Calculated properties

ordered Sn0.5Si0.5O2 (I-4) by Boltzmann equation in the hybrid HSE06 -> coherence fraction κC/κL at room temperature (HSE06, BTE) 6.70 %, anisotropy factor κ_lat(max)/κ_lat(min) at room temperature from the BTE with the HSE06 hybrid functional 1.43, lowest directional lattice thermal conductivity at room temperature from the Boltzmann transport equation with HSE06 2.04 W/mK, mode-averaged relative phonon linewidth ⟨Γ/ω⟩ (HSE06 + BTE, 300 K) 3.86 %, average lattice thermal conductivity at room temperature (HSE06) 2.63 W/mK
MgAl2SiN4 (Pmn21) by DFT (r2SCAN) -> optical dielectric constant calculated with r2SCAN 4.14
sodium silver hafnium telluride (NaAg3HfTe4) (P-43m) by DFT (r2SCAN) -> magnetic moment 0.00 Bohr magnetons per atom
iron cobalt germanide (Fe6CoGe) (P4/mmm) by DFT (r2SCAN) -> volume 11.9 Å3/atom
NbRhGe (Pnma), (101) surface by DFT (r2SCAN) -> work function 4.18 eV
ZrGeO3 (R-3) by r2SCAN+U+rVV10 -> volume 15.6 Å3/atom
ordered Sc1.5Al0.5N (P6_3/mmc), element: Al, at: M by r2SCAN, harmonic -> min. optical phonon freq. at Γ (DFT-r2SCAN, neg. if imag.) 67 cm⁻¹, maximum Γ-point phonon frequency ω_max (r²SCAN, no non-analytic term correction) 566 cm⁻¹, r2SCAN minimum phonon frequency ω_min over cell-doubling modes (< 0 if imaginary) 42 cm⁻¹, softest unstable phonon frequency calculated with the r2SCAN functional (negative, or 0 if there is none) 0 cm⁻¹, max. phonon freq. (r2SCAN) 580 cm⁻¹, centre of gravity of the r²SCAN vibrational density of states 323 cm⁻¹
Zr2Be2In intermetallic (P4/mbm) by DFT (r2SCAN) -> volume 16.7 Å3/atom
NiTa2O6 (P42/mnm) by hybrid DFT (HSE06) -> HSE06 maximum zone-center phonon frequency without the non-analytical term correction 899 cm⁻¹, maximum IR mode intensity calculated with HSE06 3986 km/mol per formula unit, summed intensity of all IR-active modes per unit volume with the HSE06 hybrid functional 126.67 km/mol per Å³, HSE06 intensity of the strongest IR band as a share of the total IR intensity 31 %, wavenumber of the most intense infrared band calculated with HSE06 280 cm⁻¹
zirconium aluminum nitride (Zr3Al3N) (Fd-3m) by Boltzmann equation in r2SCAN (remark: without scattering by electrons; metallic, and in good metals electrons carry most of the heat; the lattice part leaves out scattering by electrons, so may be too high) -> max/min LTC anisotropy at room temperature (DFT-r2SCAN + BTE) 1.00, lattice thermal conductivity along the least conductive direction at room temperature (BTE, r2SCAN) 9.55 W/mK, direction-averaged lattice contribution to the thermal conductivity at room temperature from Boltzmann transport theory at the r2SCAN level 9.55 W/mK
potassium aluminum hydride (KAlH2) (Cmcm) by hybrid DFT (HSE06) -> calculated direct gap Eg^dir 1.77 eV
zinc-blende GaN by hybrid DFT (HSE06) -> calculated direct gap Eg^dir 3.05 eV [observed: band gap 3.3 eV (zincblende, direct)]
tetragonal TlInTe2 (I4/mcm) by r2SCAN+rVV10 -> lowest Γ-point optical vibrational wavenumber 22 cm⁻¹, wavenumber of the highest vibrational mode at the Brillouin zone center with TO–LO splitting 189 cm⁻¹, largest principal static dielectric constant 43.5
ordered In0.5Al0.5Sb (P-4m2) by hybrid DFT (HSE06) -> volume 32.0 Å3/atom
wurtzite InP by r2SCAN+rVV10 -> volume 25.5 Å3/atom [observed: InP (F-43m): volume 25.41 Å³/atom (diffraction)]
Tm2SiO5 (P2_1/c) by DFT (r2SCAN) -> phonon thermal conductivity κph in the direction where it is highest, from the Boltzmann equation with r2SCAN at room temperature 4.49 W/mK
vanadium oxide (VO) (Pmmn), temperature: 300, grain: 20, mass of: O, mass: 32.0 by Boltzmann equation in the hybrid HSE06, with O's mass set to 32 (remark: without scattering by spins) -> ⟨κl⟩ (300 K, BTE, HSE06, one element assigned a different mass) 63.46 W/mK, lattice thermal conductivity along the most conductive direction at room temperature from the Boltzmann transport equation (HSE06, atomic mass of one element changed) 76.76 W/mK, lattice thermal conductivity along the least conductive direction at room temperature (BTE, HSE06, atomic mass of one element changed) 52.58 W/mK, lattice thermal conductivity anisotropy ratio κ_max/κ_min at room temperature (BTE, HSE06, one element's mass changed) 1.46, average isotopically pure lattice thermal conductivity at room temperature (BTE, HSE06, atomic mass of one element changed) 63.62 W/mK, HSE06 phonon BTE thermal conductivity in the a direction at room temperature with a modified mass for one atomic species 76.76 W/mK
MnPtAsO6 (P-31c) by r2SCAN, harmonic -> min. optical phonon freq. at Γ (DFT-r2SCAN, neg. if imag.) 72 cm⁻¹, maximum Γ-point phonon frequency ω_max (r²SCAN, no non-analytic term correction) 678 cm⁻¹, r2SCAN minimum phonon frequency ω_min over cell-doubling modes (< 0 if imaginary) 42 cm⁻¹, softest unstable phonon frequency calculated with the r2SCAN functional (negative, or 0 if there is none) 0 cm⁻¹, max. phonon freq. (r2SCAN) 689 cm⁻¹, centre of gravity of the r²SCAN vibrational density of states 414 cm⁻¹
pabstite (BaSnSi3O9) by r2SCANh -> magnetic moment 0.00 Bohr magnetons per atom
ordered ZnSe0.25S0.75 (P-43m) by r2SCAN+rVV10 -> shear modulus 34 GPa, Young modulus 88 GPa
calcium gadolinium oxide (CaGd4O7) (C2/m), temperature: 300 by DFT (r2SCAN) (remark: without scattering by spins) -> phonon thermal conductivity κph in the direction where it is highest, from the Boltzmann equation with r2SCAN at room temperature 5.15 W/mK, average lattice thermal conductivity κL at room temperature without isotope scattering (Boltzmann transport equation, r2SCAN) 4.01 W/mK, lattice thermal conductivity along the a axis at room temperature from the Boltzmann transport equation with r2SCAN 3.47 W/mK, lattice contribution to the thermal conductivity along b at room temperature (Boltzmann transport, r2SCAN meta-GGA) 5.15 W/mK, lattice contribution to the c-axis thermal conductivity at room temperature from Boltzmann transport theory at the r2SCAN level 3.28 W/mK
Na2HfTe3 (C2/m) by DFT (r2SCAN) -> calculated band gap Eg 1.28 eV
cesium cobalt bromide (Cs3CoBr5) (I4/mcm) by r2SCAN+U -> calculated band gap Eg 3.14 eV
CaYCu3 intermetallic (Cmcm), (010) slab by DFT (r2SCAN) -> γ_surf 0.47 J m⁻²
niobium ruthenium boride (Nb2Ru6B) (Fm-3m) by r2SCAN+rVV10 -> spin polarization of the current (negative for minority spin) 0.00 %, rms Fermi velocity 4.38 10⁵ m/s, ħω_p (minimum over directions) 4.93 eV, resistivity–mean free path product 10.1 10⁻¹⁶ Ω m², resistivity–mean free path product along the most favorable axis 10.1 10⁻¹⁶ Ω m², ρλ figure of merit along the least favorable axis 10.1 10⁻¹⁶ Ω m²
chalcopyrite MgSnAs2 by DFT (r2SCAN) -> lattice thermal conductivity along the a axis at room temperature from the Boltzmann transport equation with r2SCAN 13.71 W/mK, lattice contribution to the thermal conductivity along b at room temperature (Boltzmann transport, r2SCAN meta-GGA) 13.71 W/mK, lattice contribution to the c-axis thermal conductivity at room temperature from Boltzmann transport theory at the r2SCAN level 14.47 W/mK, κ-weighted median phonon MFP (r2SCAN, BTE, 300 K) 293.0 nm, average lattice thermal conductivity κL at room temperature without isotope scattering (Boltzmann transport equation, r2SCAN) 14.25 W/mK, fractional four-phonon contribution to the inverse lifetime of heat-carrying phonons at room temperature from Boltzmann transport theory at the r2SCAN level 10.0 %
NaGaSi2O6 clinopyroxene by DFT (r2SCAN) -> density 3.89 g/cm^3, energy relative to competing phases -20 meV/atom, atomisation energy per atom 5.72 eV per atom
AlSiO3 (P-31m) by DFT (r2SCAN) -> calculated band gap Eg 5.89 eV
Sc5Se6 (C2/m) by DFT (r2SCAN) -> ρ(300 K) 36.5 uOhm cm
La3Rh7Pd2 intermetallic (R-3m) by DFT (r2SCAN) -> magnetic moment 0.00 Bohr magnetons per atom
barium nitride (Ba2N) (R-3m) by r2SCAN+rVV10 -> density 4.61 g/cm^3, energy relative to competing phases -22 meV/atom, atomisation energy per atom 3.72 eV per atom, electronic DOS g(EF) 0.62 per eV per atom
BiSc(PO4)2 (I-4m2), temperature: 300, grain: 20 by Boltzmann equation in PBEsol -> average phonon thermal conductivity at room temperature from Boltzmann transport with the PBEsol functional 3.12 W/mK, lowest directional κL at room temperature from the PBEsol phonon Boltzmann transport equation 2.70 W/mK, κL,max/κL,min at room temperature from the PBEsol phonon BTE 1.47, average fractional linewidth Γ/ω at room temperature from the phonon BTE with PBEsol force constants 3.15 %, relative contribution of phonon coherences to the lattice thermal conductivity at room temperature (BTE, PBEsol) 12.29 %, mean phonon thermal conductivity κph at room temperature and 20 nm grain size from the Boltzmann transport equation with PBEsol force constants 2.02 W/mK